{"formula": "PtSnTi", "sg": "P63/mmc", "xc": "WC", "mean density of states in a window of roughly ±0.2 eV centred on EF [states/eV per atom]": 0.861}
{"formula": "CuNi6Pt", "sg": "P4/mmm", "xc": "HSE06", "mean density of states in a window of roughly ±0.2 eV centred on EF [states/eV per atom]": 0.304, "spin polarization near EF [%]": -36.81, "largest on-site spin moment [μB]": 1.146}
{"formula": "NbTa3", "sg": "Cmcm", "case": "applied [001]–[100] shear of +2.25%", "xc": "WC", "mean density of states in a window of roughly ±0.2 eV centred on EF [states/eV per atom]": 1.349}
{"formula": "CuNiSiSr", "sg": "P63mc", "case": "[11-20] axis strained uniaxially by -0.8%", "xc": "v2-sregTM", "mean density of states in a window of roughly ±0.2 eV centred on EF [states/eV per atom]": 0.443}
{"formula": "Fe3Ge", "sg": "Pm-3m", "case": "spins up-up-down", "xc": "r²SCAN", "mean density of states in a window of roughly ±0.2 eV centred on EF [states/eV per atom]": 0.650, "average Fermi velocity [10⁵ m/s]": 2.826, "spin polarization near EF [%]": 5.04, "largest on-site spin moment [μB]": 2.774, "experimental value": "Fe3Ge (Pm-3m): ordered moment 2.2 μB (for Fe, by magnetisation measurements)"}
{"formula": "CuHf5Mn4", "sg": "P4/mmm", "case": "[110] axis strained uniaxially by +1.2%", "xc": "r²SCAN", "mean density of states in a window of roughly ±0.2 eV centred on EF [states/eV per atom]": 0.861, "spin polarization near EF [%]": -45.12, "largest on-site spin moment [μB]": 1.441}
{"formula": "CoCu3Ni4", "sg": "P2/m", "xc": "HSE06", "mean density of states in a window of roughly ±0.2 eV centred on EF [states/eV per atom]": 0.267, "spin polarization near EF [%]": -17.18, "largest on-site spin moment [μB]": 2.213}
{"formula": "AlFe7", "sg": "I4/mmm", "case": "biaxial ε∥ = +1.2%, (001) plane", "xc": "LDA", "mean density of states in a window of roughly ±0.2 eV centred on EF [states/eV per atom]": 1.015, "spin polarization near EF [%]": 28.27, "largest on-site spin moment [μB]": 2.198, "magneto-crystalline anisotropy energy per atom (positive values indicate an easy axis) [meV/atom]": -0.034, "magnetocrystalline anisotropy energy density (positive for an easy axis) [MJ/m³]": -0.509, "orbital magnetic moment of the most magnetic element [μB]": 0.038}